HSEsol gives Zn2GaSc3O8 (space group R-3m) (on the lattice of Zn2GaAl3O8) a calculated energy band gap of 5.46 eV.
LDA (VWN) predicts that GaAl2As3 (space group I-4m2) (+2% equibiaxial strain in (001)) has a calculated energy band gap of 0.63 eV.
PBEsol0 gives WS2 (space group P63/mmc) (-0.8% equibiaxial strain in (0001)) a calculated energy band gap of 2.07 eV. When unstrained WS2 (P63/mmc) is measured, the band gap is 1.35 eV (indirect, bulk).
r²SCAN gives an atomically thin sheet of GeTe (strained -0.5% along both in-plane axes) a calculated energy band gap of 0.94 eV.
r2SCANh predicts that In3PAs2 (space group P3m1) has a calculated energy band gap of 0.84 eV. Measurements on In3PAs2 (alloy, F-43m) find a band gap of 0.7 eV (0 K, transmission edge and photoluminescence).
PBE+D3(BJ) predicts that Mo2SSe3 (space group P3m1) (+2% biaxial strain in (0001), no Poisson relaxation) has a calculated energy band gap of 0.53 eV.
HSE06 gives InScZnO4 (space group R3m) (+3% strain applied along the [1-100] axis) a calculated energy band gap of 3.38 eV.
PBE+D3(BJ) gives Mg3H4Se5 (space group P-3m1) (at 2 GPa) a calculated energy band gap of 2.35 eV.
GW (G₀W₀@PBE) gives cubic perovskite PbSnO3 (P = 9 GPa) a calculated energy band gap of 3.03 eV. As measured, PbSnO3 (Fd-3m) at ambient pressure has a band gap of 2.8 eV (powder, UV-vis diffuse reflectance).
GW (G₀W₀@PBEsol) predicts that GaAl3N4 (space group P-43m) (+5.4% [001]/[110] shear strain) has a calculated energy band gap of 4.51 eV. Experiment gives Al0.75Ga0.25N (alloy, wurtzite, P63mc) a band gap of 5.25 eV (film, 300 K, deep-UV photoluminescence).
PBE predicts that CuZr (space group Cm) (+1.2% equibiaxial strain in (100)) has a calculated energy band gap of 0.00 eV.
GLLB-SC predicts that Cd2F3Cl (space group R3m) (at 2 GPa) has a calculated energy band gap of 5.05 eV.
HSE06@PBE predicts that tetragonal TlInTe2 (space group I4/mcm) has a calculated energy band gap of 1.04 eV. Measurements on TlInTe2 (I4/mcm) find a band gap of 0.86 eV (indirect).
GW (G₀W₀@PBE) gives BaSrHfTiO6 (space group Pmm2) a calculated energy band gap of 4.32 eV.
HSE06+D3(BJ) predicts that NaLiI6O16 (space group P-4) (at 5 GPa) has a calculated energy band gap of 3.97 eV.
PBE gives HfTiB2 (space group P21/m) (+1% biaxial strain in (001), no Poisson relaxation) a calculated energy band gap of 0.00 eV.
LDA gives CoPt7Ni6 (space group C2/m) (+1% strain applied along the [001] axis) a calculated energy band gap of 0.00 eV.
HSE06@PBE predicts that an atomically thin sheet of MoSe2 (strained +1% along both in-plane axes) has a calculated energy band gap of 1.81 eV.
r²SCAN predicts that GeSi3 (space group R3m) has a calculated energy band gap of 0.72 eV.
r2SCAN+D3(BJ) gives beta-Ge3N4 (space group P63/m) (-1% equibiaxial strain in (0001)) a calculated energy band gap of 2.43 eV.
r²SCAN gives Ti5Al2C3 MAX phase (+1% equibiaxial strain in (0001)) a calculated energy band gap of 0.00 eV.
GW (G₀W₀@PBE) predicts that LuNbP2I2 (space group Pm) (remark: doubtful) has a calculated energy band gap of 1.64 eV.
HSE06@PBE gives BaPbSn2O6 (space group Amm2) a calculated energy band gap of 2.70 eV.
PBEsol gives GeZrO4 (space group Cmmm) (+2% strain applied along the [010] axis) a calculated energy band gap of 1.34 eV.
LDA gives VNbSe4 (space group Cmmm) (-2% equibiaxial strain in (001)) a calculated energy band gap of 0.00 eV.
HSE03 predicts that PbSnZr2O6 (space group P4/mmm) has a calculated energy band gap of 2.82 eV.
r²SCAN gives zinc-blende SiGe (space group F-43m) (P = 4 GPa) a calculated energy band gap of 0.72 eV. In experiments on Si0.5Ge0.5 (alloy, amorphous), the optical gap is 1.45 eV (film, hydrogenated a-Si,Ge:H, about 50 at.% Ge, glow discharge, Tauc plot).
RPBE gives an atomically thin sheet of ScGe2SbS5 (strained +1% along both in-plane axes) a calculated energy band gap of 0.91 eV.
rev-vdW-DF2 predicts that NbAg (space group Pmma) (on the lattice of MoAg) has a calculated energy band gap of 0.00 eV.
HSE06 predicts that Li4Nb3Mn3Te2O16 (space group Cm) (remark: not the ground state) has a calculated energy band gap of 1.72 eV.
HSEsol gives cubic perovskite BaRuO3 (space group Pm-3m) (at 8 GPa) a calculated energy band gap of 0.00 eV.
HSE06@PBE predicts that cubic ZrO2 has a calculated energy band gap of 5.33 eV. In experiments on ZrO2 (Fm-3m), the band gap is 5.8 eV (cubic fluorite, indirect).